{"formula": "magnesium copper arsenide MgCuAs", "sg": "P6_3/mmc", "xc": "r2SCAN meta-GGA", "volume per atom [Å³/atom]": 16.9, "expt.": "MgCuAs (P4/nmm): volume 16.31 Å³/atom (diffraction)"}
{"formula": "Hf2ZrTiN4", "sg": "Pmmm", "xc": "GGA-PBEsol", "volume per atom [Å³/atom]": 11.0}
{"formula": "lithium iodide LiI", "sg": "P-3m1", "xc": "DFT-LDA", "volume per atom [Å³/atom]": 29.7, "expt.": "LiI (Fm-3m): volume 27.00 Å³/atom (diffraction)"}
{"formula": "B2 TiRu", "sg": "Pm-3m", "xc": "GGA-PBEsol", "volume per atom [Å³/atom]": 14.1, "expt.": "volume 14.42 Å³/atom (diffraction)"}
{"formula": "Hf-Au compound HfAu4", "sg": "I4/m", "case": "+0.5% uniaxial strain along [001]", "xc": "PET-OMat-S (machine-learned potential)", "volume per atom [Å³/atom]": 18.1}
{"formula": "sodium lithium cadmium oxide NaLiCdO2", "sg": "C2/m", "case": "+2.25% biaxial strain in the (001) plane", "xc": "r2SCAN+D3(BJ)", "volume per atom [Å³/atom]": 12.8}
{"formula": "Sr-Ca-Ga compound SrCa2Ga", "sg": "P4mm", "xc": "r2SCAN meta-GGA", "volume per atom [Å³/atom]": 35.9}
{"formula": "copper gallium bromide CuGaBr4", "sg": "C2", "xc": "TM", "volume per atom [Å³/atom]": 27.4}
{"formula": "Tl2FBr", "sg": "R-3m", "xc": "r2SCAN meta-GGA", "volume per atom [Å³/atom]": 28.0}
{"formula": "Hf-Ti-Nb-In compound HfTiNbIn", "sg": "P4mm", "xc": "HSE06 hybrid DFT", "volume per atom [Å³/atom]": 19.7}
{"formula": "lanthanum platinum arsenide LaPtAs", "sg": "I4_1md", "case": "+1.5% biaxial strain in the (110) plane", "xc": "r2SCAN meta-GGA", "volume per atom [Å³/atom]": 23.1}
{"formula": "Cd2Zn3Se3Te2", "sg": "R3m", "case": "-0.5% biaxial strain in the (11-20) plane", "xc": "r2SCAN meta-GGA", "volume per atom [Å³/atom]": 27.3}